Formula & Space group & Case & Functional & Remark & Result & observed \\
\hline
PdAu$_5$Cu$_4$ & Cmmm & - & DFT-r2SCAN & - & mean density of states in a window of roughly ±0.2 eV centred on E$_F$ 0.260 states/eV per atom; VRH shear modulus G 40.08 GPa; modulus of elasticity (Hill average) 110.9 GPa; Poisson's ratio ν$_H$ in the Hill approximation 0.384; longitudinal sound speed in the polycrystalline material 3.757 km/s; v$_t$ (polycrystal) 1.633 km/s & - \\
NbPt$_3$S$_8$ & C2/m & - & vdW-DF & - & mean density of states in a window of roughly ±0.4 eV centred on E$_F$ 0.264 states/eV per atom & - \\
cubic GeTe & Fm-3m & at 4 GPa & HSEsol & doubtful: the result may have an error that comes from the set-up or the analysis & volume 24.6 Å3/atom & GeTe (Fm-3m) at ambient pressure: volume = 27.16 Å³/atom (diffraction) \\
Pd2GeSi & Pmma & - & DFT-PBEsol & - & calculated density 8.873 g cm⁻³; average nearest-neighbor distance ⟨d$_{NN}$⟩ 2.529 Å; unit-cell parameter a 4.810 Å; b 4.810 Å; c-axis lattice parameter 5.073 Å; mean Pd-site bond distance (CN = 6) 2.554 Å & - \\
C$_6$H$_4$N$_2$Se & P2$_1$/c & - & rev-vdW-DF2 & doubtful & directionally averaged hole effective mass (harmonic mean) 3.685 m₀ & - \\
Li$_2$HgGeS$_2$Se$_2$ & Fmm2 & (001) in-plane biaxial strain of -1% & CHGNet 0.3.0 (machine-learned potential) & - & E$_{strain}$ 0.408 meV per atom; direction-averaged in-plane stress σ$_{ip}$ (positive for tension) -0.271 GPa & - \\
Ti$_3$Se$_4$ & C2/m & ε = +1.5% along [001], all other strain components zero & PET-OMat-S (machine-learned potential) & - & E$_{strain}$ 1.405 meV per atom; σ (uniaxial, tension positive) 1.479 GPa & - \\
Ca$_3$Ag$_2$Sn & P4/mmm & - & DFT-PBEsol & - & formation energy -0.44 eV/atom & - \\
LaReIn$_5$ & P4/mmm & - & MACE-MPA-0 (machine-learned potential) & - & C$_{44}$ 47.27 GPa; Poisson's ratio ν$_H$ in the Hill approximation 0.258; longitudinal sound speed in the polycrystalline material 3.670 km/s; v$_t$ (polycrystal) 2.096 km/s; θ$_D$ from elastic constants 236.6 K & - \\
GeSb2Te4 & R3m & -1.2% uniaxial strain along [11-20] & r2SCAN+rVV10 & - & volume 31.4 Å3/atom & - \\
CoNiV$_4$Se$_8$ & P$\bar{1}$ & - & DFT-r2SCAN & - & theoretical VBM–CBM gap 0.00 eV & - \\
Hf4N2AsS & P-6m2 & - & DFT (LDA) & - & volume 14.1 Å3/atom & - \\
Co$_2$C & Pnnm & ε = -2.25% along [100], all other strain components zero & DFT-r2SCAN & - & average nearest-neighbor distance ⟨d$_{NN}$⟩ 1.868 Å; distance from cobalt to the closest atom in its first coordination shell 1.868 Å; largest Co–ligand distance in the first coordination shell 1.882 Å & - \\
Sc3MoCo4 & P4/mmm & - & PBEsol+DMFT & - & theoretical VBM–CBM gap 0.00 eV & - \\
V$_4$NiGaC$_2$ & P$\bar{6}$m2 & - & SevenNet-0 (machine-learned potential) & - & formation energy -0.43 eV/atom & - \\
Ni$_3$AgIn$_4$ & P4/mmm & P4/mmm ordering, 50% unlike pairs & DFT-r2SCAN & - & volume 16.3 Å3/atom & - \\
Al & - & - & WC & - & K$_0$ 80 GPa & bulk modulus = 70 GPa \\
Tl$_2$AgRhCl$_6$ & Fm$\bar{3}$m & - & PET-OMAD-S (machine-learned potential) & - & lowest q = 0 optical phonon frequency ν$_{opt}$ (minus sign if imaginary) -64.32 cm-1 & - \\
wurtzite-derived BeSiN$_2$ & - & (010) in-plane biaxial strain of -1.5% & HSE06+BSE & - & n$_{BSE}$(589 nm) 2.141 & - \\
HfZr$_2$Pt$_2$NiAl$_3$ & Ima2 & - & DFT-r2SCAN & doubtful: the cells may differ in a second way, such as a distortion that only some of them made, so their differences needn't come from the stated change & energy relative to the ordered Amm2 structure -5.334 meV per atom & - \\
Co$_2$PtNi$_2$Al$_5$ & P4mm & P4mm ordering, 27% unlike pairs & DFT-r2SCAN & - & mean density of states in a window of roughly ±0.4 eV centred on E$_F$ 0.460 states/eV per atom; ΔE relative to the P4mm ordered structure (9% unlike pairs) 2.882 meV per atom & - \\
Sc$_4$Ge$_2$N & I4/mmm & - & WC & - & mean density of states in a window of roughly ±0.2 eV centred on E$_F$ 0.855 states/eV per atom & - \\
BiNbO$_4$ & Cmc2$_1$ & under uniaxial strain of +1% in the [010] direction & DFT-r2SCAN & - & largest Nb–ligand distance in the first coordination shell 2.203 Å; ⟨ε$_⊥$⟩ -0.101 % & - \\
AuCl$_3$ & P2$_1$/c & at 8 gigapascals & GW (G0W0 from r2SCAN) & - & theoretical VBM–CBM gap 2.49 eV & - \\